First-principles data

Task: estimate the r2SCAN+SOC result for SnInAgHf (Pmmm, no. 47).
Answer: ΔHf -0.13 eV atom⁻¹

Task: estimate the r2SCAN+SOC result for Ga2AlBAs4 (P3m1).
Answer: ΔHf -0.24 eV atom⁻¹

Task: estimate the DFT (PBEsol) result for Cd2Ca2KAs3 (R-3m, no. 166).
Answer: ΔHf -0.67 eV atom⁻¹

In experiments on PtMg2 (I4/mcm), the formation enthalpy is -195.6 kJ/mol (powder, 298 K, solution calorimetry in tin).
Task: estimate the PET-OMAD-S (machine-learned potential) result for PtMg2 (C2/c, no. 15).
Answer: ΔHf -0.58 eV atom⁻¹

Task: estimate the rVV10 result for Si13C (I-4m2) (remark: doubtful: it includes the strain energy of another functional's geometry).
Answer: ΔHf 0.13 eV atom⁻¹

Q: What does DFT (LDA) give for Au2NiSr (R3m, no. 160) (remark: doubtful: it includes the strain energy of another functional's geometry)?
A: The ΔHf is -0.32 eV atom⁻¹.

Q: What does DFT (PBEsol) give for ZnRuZr (P-62m, no. 189)?
A: The ΔHf is -0.36 eV atom⁻¹.

Task: estimate the WC result for Zr6CN5 (P4/mmm, no. 123) (remark: doubtful: it includes the strain energy of another functional's geometry).
Answer: ΔHf -1.79 eV atom⁻¹

Q: What does DFT (r2SCAN) give for AgKH2F4 (I422, no. 97)?
A: The ΔHf is -1.92 eV atom⁻¹.

Task: estimate the DFT (LDA) result for SnPd2Mn (Fm-3m, no. 225).
Answer: ΔHf -0.28 eV atom⁻¹

Task: estimate the PET-MAD-S 1.6 (machine-learned potential) result for Ba8Cu3Au (C2/m).
Answer: ΔHf -0.11 eV atom⁻¹

Task: estimate the r2SCAN+SOC result for MgIn2Hf3Ir6 (Immm) (remark: doubtful: it includes the strain energy of another functional's geometry).
Answer: ΔHf -0.78 eV atom⁻¹

Q: What does DFT (r2SCAN) give for AgTiZr4 (P4/mmm, no. 123)?
A: The ΔHf is 0.00 eV atom⁻¹.

Q: What does MS-B86bl give for Ni2PtPdGe2 (P4mm, no. 99) (remark: doubtful: it includes the strain energy of another functional's geometry)?
A: The ΔHf is -0.48 eV atom⁻¹.

Q: What does DFT (PBEsol) give for AlNb4C2As (P-6m2, no. 187)?
A: The ΔHf is -0.65 eV atom⁻¹.

Task: estimate the DFT (LDA) result for Hg5SSe4 (I4/mmm) (remark: doubtful: it includes the strain energy of another functional's geometry).
Answer: ΔHf -0.12 eV atom⁻¹